Calculated properties

Within PET-MAD-S 1.6 (machine-learned potential), trigonal GeSi11 (P3m1) (remark: without LO-TO splitting) is found to have a highest phonon wavenumber at q = 0 (without LO–TO splitting) of 503 cm⁻¹.
Measurements on P2SiZn (I-42d) find a highest zone-centre phonon of 494 cm⁻¹ (optical phonon spectroscopy). chalcopyrite P2SiZn was studied in DFT (PBEsol) (remark: without LO-TO splitting), where its highest phonon wavenumber at q = 0 (without LO–TO splitting) equals 485 cm⁻¹.